{"formula": "Nb1 Ru1 Si1", "sg": "P-6m2, No. 187", "xc": "BLYP", "electronic density of states near the Fermi level (within about 0.2 eV) [states/eV per atom]": 0.580, "⟨vF⟩ [10⁵ m/s]": 4.932}
{"formula": "Cu3Au-type ZrIr3", "case": "keeping the ZrPt3 lattice", "xc": "WC", "electronic density of states near the Fermi level (within about 0.2 eV) [states/eV per atom]": 0.744, "⟨vF⟩ [10⁵ m/s]": 4.884}
{"formula": "AlB2-type ScB2", "sg": "P6/mmm", "xc": "PBEsol", "electronic density of states near the Fermi level (within about 0.2 eV) [states/eV per atom]": 0.307, "⟨vF⟩ [10⁵ m/s]": 6.069}
{"formula": "Au1 Ni1 Sr1 Zn1", "sg": "R3m, No. 160", "case": "keeping the SrNiCuZn lattice", "xc": "r²SCAN", "electronic density of states near the Fermi level (within about 0.2 eV) [states/eV per atom]": 0.383, "⟨vF⟩ [10⁵ m/s]": 5.808}
{"formula": "LaAgZnGa2", "sg": "I-4m2", "xc": "HSEsol", "electronic density of states near the Fermi level (within about 0.2 eV) [states/eV per atom]": 0.317}
{"formula": "HfZr3P4", "sg": "Pm-3m", "xc": "LDA", "electronic density of states near the Fermi level (within about 0.2 eV) [states/eV per atom]": 0.402}
{"formula": "N2 Ru1 Ta1", "sg": "Pmm2, No. 25", "xc": "r2SCAN+SOC", "electronic density of states near the Fermi level (within about 0.2 eV) [states/eV per atom]": 0.327, "⟨vF⟩ [10⁵ m/s]": 4.431}
{"formula": "C1 O1 Ta2", "sg": "P4/mmm, No. 123", "xc": "r2SCAN-L", "electronic density of states near the Fermi level (within about 0.2 eV) [states/eV per atom]": 0.496, "⟨vF⟩ [10⁵ m/s]": 6.100}
{"formula": "Al1 B1 V1", "sg": "Cmcm, No. 63", "xc": "PBEsol", "electronic density of states near the Fermi level (within about 0.2 eV) [states/eV per atom]": 0.619, "ħω_p (directional average) [eV]": 3.930, "(ρλ)_avg over directions [10⁻¹⁶ Ω m²]": 12.34}
{"formula": "1T-NbTe2", "sg": "P-3m1, No. 164", "case": "P = 1 GPa", "xc": "HSE06+D3(BJ)", "electronic density of states near the Fermi level (within about 0.2 eV) [states/eV per atom]": 0.484, "⟨vF⟩ [10⁵ m/s]": 5.994}
{"formula": "N1 O3 Sc4", "sg": "Pm-3m, No. 221", "xc": "r²SCAN", "electronic density of states near the Fermi level (within about 0.2 eV) [states/eV per atom]": 0.318}
{"formula": "TiCu3", "sg": "Pmmn", "case": "-1.5% uniaxial strain along [100]", "xc": "HSE12", "electronic density of states near the Fermi level (within about 0.2 eV) [states/eV per atom]": 0.462, "ΔE vs. the undeformed cell [meV atom⁻¹]": 2.362, "tension-positive uniaxial stress [GPa]": -3.718}
{"formula": "Al1 Co4 Ta1", "sg": "F-43m, No. 216", "xc": "PBEsol", "electronic density of states near the Fermi level (within about 0.2 eV) [states/eV per atom]": 1.239, "G_VRH [GPa]": 104.0, "E_VRH [GPa]": 273.9, "second-order elastic constant C11 [GPa]": 364.3, "second-order elastic constant C12 [GPa]": 191.8, "second-order elastic constant C44 [GPa]": 117.8}
{"formula": "L21 ScCo2Sn", "case": "(001) biaxial strain, ε∥ = +3%, ε⊥ = 0", "xc": "r2SCAN+rVV10", "electronic density of states near the Fermi level (within about 0.2 eV) [states/eV per atom]": 0.698, "⟨vF⟩ [10⁵ m/s]": 3.037, "degree of spin polarisation around EF [%]": -24.92, "largest atomic spin magnetic moment [Bohr magnetons]": 1.018, "ΔE vs. the undeformed cell [meV atom⁻¹]": 25.52, "average in-plane stress (tensile positive) [GPa]": 8.248, "experiment": "unstrained ScCo2Sn (Fm-3m): ordered moment = 0.55 μB (for Co, magnetization at 5 K)"}
{"formula": "VPd3", "sg": "Pm-3m", "case": "+2.4% biaxial strain in the (111) plane", "xc": "r2SCAN+SOC", "remark": "not the ground state", "electronic density of states near the Fermi level (within about 0.2 eV) [states/eV per atom]": 1.272, "largest atomic spin magnetic moment [Bohr magnetons]": 1.755, "maximum on-site orbital magnetic moment (absolute value) [Bohr magnetons]": 0.025}
{"formula": "Au1 Ca2 Cu1 P2", "sg": "P-6m2, No. 187", "case": "-1% biaxial strain parallel to (10-10)", "xc": "PBEsol", "electronic density of states near the Fermi level (within about 0.2 eV) [states/eV per atom]": 0.219, "ΔE vs. the undeformed cell [meV atom⁻¹]": 1.691, "average in-plane stress (tensile positive) [GPa]": -1.458}